Simulation summary

Q: What does DFT-PBE give for AuInSSe (No. 160)?
A: The density of states within about 0.2 eV of the Fermi level is 0.495 states/eV per atom and the mean Fermi velocity is 5.218 10⁵ m/s.

Task: estimate the DFT-PBE result for CoCuSi4 (No. 166) (ε_biax = +4.5% in the (0001) plane).
Answer: calculated band gap 0.00 eV

Task: estimate the DFT-PBEsol result for tetragonal bilayer strontium ruthenate (uniaxially strained by -3.6% along [001], zero transverse strain).
Answer: magnetic moment 0.31 μB per atom

Q: What does PBE+D3 give for MgZnO2 (No. 122) (ε_biax = -1% in the (100) plane)?
A: The calculated band gap is 2.05 eV.
Experiment gives Mg0.5Zn0.5O (alloy) a band gap of 4.5 eV (film, metastable solid solution).

Task: estimate the DFT-PBEsol result for PbSnSbCl (No. 38).
Answer: formation energy -0.26 eV per atom

Q: What does DFT-r2SCAN give for KLaV2O7 (No. 123)?
A: The largest spin moment on one atom is 0.000 μB.

Task: estimate the PET-OMAD-S (machine-learned potential) result for HfZrTi2Si4 (No. 6) (uniaxially strained by +3% along [001], zero transverse strain).
Answer: energy relative to the unstrained cell 9.227 meV/atom and uniaxial stress, positive in tension 5.996 GPa

Task: estimate the DFT-PBEsol result for HfZr3O8 (No. 21).
Answer: static dielectric constant 14.8

Task: estimate the PBE+D3(BJ) result for Re2S3Se (No. 156).
Answer: formation energy -0.33 eV per atom

Task: estimate the DFT-PBEsol result for Hf3Zr2N5 (No. 166) (ε_biax = -2.25% in the (0001) plane, all other strains zero).
Answer: mean distance to the nearest neighbour 2.208 Å, shortest distance from Zr to its first shell of neighbours 2.255 Å and longest distance from Zr to its first shell of neighbours 2.260 Å

Task: estimate the DFT-PBE result for a 2D sheet of HfVSe4 (same cell size and shape as HfVS4).
Answer: work function 5.12 eV

Task: estimate the DFT-PBE result for Mg3Zn2O5 (No. 166) (under 8 GPa pressure).
Answer: change in volume -4.560 %

Q: What does SevenNet-l3i5 (machine-learned potential) give for SnCO4 (No. 9)?
A: The bulk modulus is 41 GPa.

Task: estimate the DFT (LDA) result for hafnium orthosilicate (No. 216).
Answer: calculated smallest direct gap 4.721 eV

Q: What does SevenNet-0 (machine-learned potential) give for KO4I (I41/a)?
A: The volume is 18.7 Å³ per atom.
Measurements on it find a volume of 17.49 Å³/atom (diffraction).

Task: estimate the DFT (LDA) result for LaBiAl2O6 (P4/mmm).
Answer: volume 10.4 Å³ per atom

Task: estimate the DFT-PBE result for YNi4B (No. 191).
Answer: lattice constant a 4.970 Å and lattice constant c 6.944 Å

Task: estimate the DFT-r2SCAN result for Li2Fe3TaO8 (No. 12).
Answer: magnetic moment 0.36 μB per atom

Task: estimate the DFT-PBE result for ZnSiCl6 (No. 147) (remark: doubtful).
Answer: hole mass (harmonic mean over directions) 4.489 m_e

Q: What does DFT-PBE give for Pb2HfTiO6 (P4/mmm) (remark: doubtful)?
A: The hole mass (harmonic mean over directions) is 0.448 m_e.

Task: estimate the SCAN result for YAg3B (No. 221).
Answer: density of states within about 0.2 eV of the Fermi level 0.357 states/eV per atom

Task: estimate the HSE06@PBE result for Zr2GeSiO8 (No. 82) (+1.6% axial strain in the [100] direction).
Answer: calculated smallest direct gap 6.108 eV

Q: What does DFT-PBEsol give for Sn5Zn2O7 (No. 12)?
A: The calculated smallest direct gap is 0.408 eV.

Q: What does HSE06@PBE give for BaSnO2 (P4mm) (on the lattice of PbSnO2)?
A: The calculated band gap is 1.97 eV.

Q: What does DFT-PBEsol give for NiFe (Pmmn) (+2% biaxial strain in the (001) plane)?
A: The longest distance from Fe to its first shell of neighbours is 2.554 Å and the strain normal to the (001) plane is -1.550 %.

Q: What does DFT-PBE give for Ni4AuCuSn2 (No. 166) (ε_biax = +1.5% in the (0001) plane)?
A: The volume is 14.7 Å³ per atom.

Task: estimate the DFT-PBE result for titanium oxydifluoride (No. 123) (under 1.5 GPa pressure) (remark: doubtful).
Answer: electron effective mass 1.46 electron masses

Q: What does HSE06@PBE give for MgZnS2 (No. 8)?
A: The calculated smallest direct gap is 3.928 eV.

Task: estimate the DFT-PBEsol result for ε-triiron nitride (ε_biax = +1% in the (11-20) plane) (remark: doubtful).
Answer: energy relative to the unstrained cell 2.142 meV/atom

Task: estimate the DFT-HSE06 result for Cu4In3GaO8 (No. 10) (uniaxially strained by +3% along [100], zero transverse strain).
Answer: calculated smallest direct gap 1.829 eV

Task: estimate the DFT-PBEsol result for InGaN2 (No. 156) (-0.5% axial strain in the [11-20] direction).
Answer: lowest optical phonon at the zone centre (negative if imaginary) 105.1 cm⁻¹

Q: What does DFT-PBE give for Zr2CN (No. 166)?
A: The volume is 12.6 Å³ per atom.